Computed values

Calculations on LiScTiO4 (I-4m2) with DFT (r2SCAN) yield a cell volume per atom of 11 A^3/atom.
Calculations on CdZn(OH)4 (Pc) with r2SCAN+D4 yield a cell volume per atom of 9 A^3/atom.
Calculations on GdZr2B6 (P6/mmm) with DFT (r2SCAN) yield a cell volume per atom of 11 A^3/atom.
With r2SCAN+rVV10, we obtain for HgB2S4 (P2_1/c) a cell volume per atom of 21 A^3/atom.
Calculations on Na2MgTe2 (P-3m1) with r2SCAN+rVV10 yield a cell volume per atom of 28 A^3/atom.
Calculations on BaSrBiS4 (Cm) with r2SCAN+rVV10 yield a cell volume per atom of 27 A^3/atom.
With DFT (r2SCAN), we obtain for MnFeGa6N8 (P3m1) a cell volume per atom of 12 A^3/atom.
Calculations on KLuSe2 (R-3m) with DFT (r2SCAN) yield a cell volume per atom of 28 A^3/atom.
Calculations on LiOH·H2O (Pmc21) with r2SCAN+rVV10 yield a cell volume per atom of 7 A^3/atom. In experiments on LiH3O2 (C2/m), the volume is 7.59 Å³/atom (diffraction).
With DFT (PBE), we obtain for Cs2Pt3Se4 (Fmmm) a cell volume per atom of 31 A^3/atom.
With DFT (PBE), we obtain for CsBaLuI6 (R3) a cell volume per atom of 55 A^3/atom.
Calculations on TaCoOsGe (F-43m) with DFT (r2SCAN) yield a cell volume per atom of 14 A^3/atom.
With r2SCAN+D4, we obtain for SbAsO3 (P2_1/c) a cell volume per atom of 17 A^3/atom. As measured, SbAsO3 (P21/c) has a volume of 16.22 Å³/atom (diffraction).
Calculations on Li2Ag4S3 (I-42m) with DFT (r2SCAN) yield a cell volume per atom of 20 A^3/atom.
Calculations on ordered Ta0.5Nb0.5Co2In (P4/mmm) with DFT (r2SCAN) yield a cell volume per atom of 15 A^3/atom.
With r2SCAN+U, we obtain for Li2VO2(PO4) (Pna2_1) a cell volume per atom of 10 A^3/atom.